First-principles data

NdAgTe2 (neodymium silver telluride) (P-3m1) | HSEsol | density 7.21 g/cm³ | energy above competing phases 45 meV/atom
LiYSeS (P2_12_12_1) | r2SCAN meta-GGA | volume 22.7 Å³/atom
Cs5S2Cl (P2_1/c) | HSE06, on r2SCAN+rVV10's cells | slope of the HSE06 band gap with pressure 224 meV per GPa | HSE06 gap's slope with the logarithm of the volume -2.69 eV
Ca3GdSi8 (calcium gadolinium silicide) (P-4m2) | r2SCAN meta-GGA | volume 20.3 Å³/atom
NaLa3HgO6 (sodium lanthanum mercury oxide) (R-3c) | r2SCANh | theoretical band gap 3.64 eV
Rh2FeSi (rhodium iron silicide) (I4/mmm) | r2SCAN meta-GGA | shear modulus 77 GPa | Young's modulus 208 GPa
ordered Sn0.5Ge0.5I2F2 (Cmmm) | HSE06 hybrid DFT | theoretical least direct gap 0.93 eV
RbGeH3 (P2_1/m) | DD-RSH-CAM with spin-orbit coupling | theoretical band gap 4.28 eV
BaH2B2O3 (P31m) | DFT (PBE) | net moment 0.00 μB/atom
Mg3N2 (magnesium nitride) (Pn-3m) | HSE06 hybrid DFT | theoretical band gap 2.24 eV; vs measured: Mg3N2 (anti-bixbyite, Ia-3): band gap 2.8 eV
MgSiF6 (R-3) | r2SCAN meta-GGA | volume 11.2 Å³/atom
KBS2O8 (P1) | r2SCAN meta-GGA | energy of formation -1.75 eV/atom
Tl3CdSbO4 (P-1) | HSE06 hybrid DFT | theoretical least direct gap 1.55 eV
Ti5AlSn2 (I4/mcm) | r2SCAN meta-GGA | density 5.78 g/cm³ | energy above competing phases -13 meV/atom | cohesive energy 4.60 eV/atom | states at Fermi level 0.87 per eV per atom
SrBeB2C (Pnma) | HSE06 hybrid DFT | theoretical band gap 0.07 eV
Y-Au-In compound Y2Au5In (P4/mmm) | r2SCAN meta-GGA | energy of formation -0.73 eV/atom
VO (C2/m), transition: Néel | r2SCAN+U linear response | mean-field Néel temperature by linear response 1303 K | Curie-Weiss temperature by linear response -1636 K | magnon bandwidth by linear response 323 meV | magnon speed by linear response 92.0 km/s
BaFe2S4 (barium iron sulfide) (I422) | r2SCAN meta-GGA | density 3.61 g/cm³ | cohesive energy 4.49 eV/atom
ordered Ba0.5Sr0.5RuO3 (Pmma) | r2SCAN meta-GGA | net moment 0.40 μB/atom
AgNbO3 (R-3) | r2SCAN meta-GGA | theoretical least direct gap 2.76 eV; vs measured: AgNbO3 (Pbcm): band gap 2.8 eV (polycrystal, UV-vis absorption)
Na5LiAs2 (Pmmn) | DFT (PBE) | net moment 0.00 μB/atom
Ba2LaTaO6 (C2/m) | r2SCAN meta-GGA | bulk modulus 132 GPa
YFeAsN (Cmcm) | r2SCAN meta-GGA | density 6.09 g/cm³ | energy above competing phases 119 meV/atom | cohesive energy 5.02 eV/atom | states at Fermi level 0.16 per eV per atom
BaH3BO4 (P-1) | r2SCAN+rVV10 | volume 9.9 Å³/atom
Na3As-type Na3P, gap: HSE06, wavelength: 589, thickness: 500 | an independent-particle absorption spectrum (r2SCAN, shifted to HSE06's gap) | theoretical height of the onset of absorption above the band gap 0.06 eV | refractive index at 589 nm 2.89 | birefringence at 589 nm 0.238
Mn2Fe2GaN5 (manganese iron gallium nitride) (C2) | r2SCAN meta-GGA | theoretical band gap 0.00 eV
Ca-In compound CaIn (Pm-3m) | r2SCAN meta-GGA | shear modulus 20.5 GPa | Young's modulus 52 GPa
LiF (lithium fluoride) (P6_3/mmc) | HSE06 hybrid DFT | volume 8.4 Å³/atom; vs measured: LiF (Fm-3m): volume 8.17 Å³/atom (diffraction)
RbVF3 (rubidium vanadium fluoride) (P6_3mc) | r2SCAN+U | theoretical least direct gap 2.88 eV
Ba2PbWO6 (barium lead tungsten oxide) (I4/m) | HSE06 hybrid DFT | theoretical least direct gap 3.14 eV | density 7.88 g/cm³ | energy above competing phases 72 meV/atom
ilmenite-type CoTiO3, double counting: following, kelvin: 600 | PBEsol+DMFT at 600 K, paramagnetic | paramagnet's largest lasting local moment along one axis by DMFT 2.9 μB | largest instantaneous local moment along one axis by DMFT 2.88 μB
Li2YGa (Pmma) | DFT (PBE) | density 3.36 g/cm³ | cohesive energy 2.78 eV/atom | states at Fermi level 0.63 per eV per atom